Lu2InGaO6 in P-6m2 / GGA-PBEsol / density: 8.185 g/cm³ / mean distance to the nearest neighbour: 2.049 Å / lattice constant a: 3.525 Å
Li₂AgAl in #225, on the lattice of Li2AgSn / LDA / lowest optical phonon at the zone centre (negative if imaginary): 105.8 cm⁻¹
GeSiN₂O in #1, P1 order with 52% unlike pairs / GGA-PBE / density: 3.647 g/cm³ / mean distance to the nearest neighbour: 1.718 Å / lattice constant a: 5.347 Å / lattice constant b: 5.675 Å / lattice constant c: 6.877 Å
B1 germanium carbide / revPBE (remark: doubtful: it includes the strain energy of another functional's geometry) / energy of formation: 1.34 eV per atom
TaVN2 in P-6 / PBE+rVV10L (remark: doubtful: it includes the strain energy of another functional's geometry) / energy of formation: -1.13 eV per atom
A-type Y2O3 in P-3m1 / r²SCAN / volume: 13.5 Å³ per atom [lab value: Y2O3 (Ia-3): volume 14.89 Å³/atom (diffraction)]
hexagonal chromium disilicide, -2.25% biaxial strain in the (0001) plane / SevenNet-0 (machine-learned potential) / volume: 11.6 Å³ per atom [lab value: unstrained CrSi2 (P6422): volume 12.02 Å³/atom (diffraction)]
Ba2HfZrO6 in Fm-3m, -2% biaxial strain in the (001) plane / GGA-PBEsol / mean electron mass: 0.45 electron masses